Co2Ni3Si10 (C2/m), -2% biaxial strain in the (001) plane by DFT-PBE -> volume 12.8 Å³ per atom
face-centered cubic Pd by PW91 -> elastic constant C44 63.86 GPa, Poisson's ratio (Hill average) 0.391, longitudinal speed of sound in a polycrystal 4.358 km/s, transverse speed of sound in a polycrystal 1.845 km/s, elastic Debye temperature 250.2 K [expt.: C44 = 71.7 GPa (at room temperature, on a single crystal), Poisson's ratio = 0.375, longitudinal speed of sound = 4.57 km/s (ultrasonic), transverse speed of sound = 1900 m/s (fcc), Debye temperature = 274 K (compiled low-temperature limit)]
rhombohedral niobium chromium carbide NbCr4C5 (R-3m) by DFT-PBEsol -> lattice constant a 2.956 Å, lattice constant c 35.21 Å, density 6.751 g/cm³, mean distance to the nearest neighbour 2.045 Å
brownmillerite Ba2In2O5, +2% uniaxial deformation along [100] by DFT-PBEsol -> volume 16.9 Å³ per atom [expt.: unstrained Ba2In2O5 (Ima2): volume = 16.97 Å³/atom (diffraction)]
tetragonal strontium tin titanium oxide Sr2SnTiO6 (P4/mmm), relaxed from P4/mmm by DFT-r2SCAN -> calculated band gap 2.33 eV
MoNbN2 (P321) by MACE-MPA-0 (machine-learned potential) -> energy of formation -0.59 eV per atom
rhombohedral ordered Mg3P0.5As1.5 (R-3m) by DFT (LDA) -> energy of formation -0.48 eV per atom
ZrS2 (Fm-3m) by optB88-vdW (remark: doubtful) -> density of states within about 0.2 eV of the Fermi level 0.141 states/eV per atom
orthorhombic Ir-Ni-Ag-Al compound Ir2NiAgAl4 (Cmmm) by DFT-PBEsol -> density of states within about 0.2 eV of the Fermi level 0.321 states/eV per atom
rhombohedral Ni-Pt compound NiPt (R-3m), shear strain of +1.5% between the [0001] and [11-20] directions by PET-OMat-S (machine-learned potential) -> energy relative to the unstrained cell 0.787 meV/atom, shear stress 1.246 GPa
Na2CoGaO4 (C2/m), +0.8% uniaxial strain along [010] by DFT-PBEsol -> energy relative to the unstrained cell 0.538 meV/atom, uniaxial stress, positive in tension 2.234 GPa
hexagonal zinc indium gallium oxide Zn4InGaO7 (P63/mmc), (0001) in-plane biaxial strain of +2.4% by DFT-PBE -> mean electron mass 0.16 electron masses
tetragonal Ni-Cu compound Ni3Cu (I4/mmm) by PW91 -> calculated band gap 0.00 eV
Sr2RuSnO6 (C2/m), -1% biaxial strain in the (100) plane by DFT-PBE -> volume 13.0 Å³ per atom
MgCeRu2O6 (R32), at 2 GPa by DFT-r2SCAN -> net moment 0.20 μB per atom
orthorhombic ordered W0.25Mo0.75S2 (Imm2), (010)-plane biaxial strain: +2.4%, cell clamped out of plane by PBE+D3(BJ) -> mean electron mass 0.62 electron masses
trigonal iron cobalt nickel silicide Fe3Co4Ni2Si3 (P-3m1) by DFT-r2SCAN -> density of states within about 0.4 eV of the Fermi level 0.477 states/eV per atom, spin polarisation near the Fermi level -34.56 %, largest spin moment on one atom 3.073 μB
monoclinic CuGaAsCl (Cc), -1.5% uniaxial deformation along [010] by DFT-PBE -> volume 24.2 Å³ per atom
tetragonal indium gallium aluminum antimonide In2Ga2Al3Sb7 (I-4m2) by DFT-r2SCAN -> energy of formation -0.23 eV per atom
monoclinic Si6Ge5Sn (Cm) by GLLB-SC -> mean electron mass 0.08 electron masses
defect chalcopyrite HgAl2Te4, at 4 gigapascals by DFT-PBEsol -> change in volume -9.429 %
trigonal B3NPAs (P3m1) by DFT-PBEsol -> density 4.056 g/cm³, mean distance to the nearest neighbour 1.790 Å, lattice constant a 3.090 Å, lattice constant c 7.543 Å, mean distance from the B site to its first shell of neighbours 1.869 Å
rhombohedral niobium ruthenium nickel silicide Nb2RuNiSi2 (R-3m) by MACE-MPA-0 (machine-learned potential) -> shear modulus (Hill average) 41.06 GPa, Young's modulus (Hill average) 111.5 GPa, elastic constant C11 169.9 GPa, elastic constant C12 103.8 GPa, elastic constant C13 108.3 GPa, elastic constant C33 204.1 GPa
hexagonal cadmium sulfide CdS (P63mc), at 1 gigapascals by RPBE -> volume 26.6 Å³ per atom [expt.: CdS (F-43m) at ambient pressure: volume = 24.81 Å³/atom (diffraction)]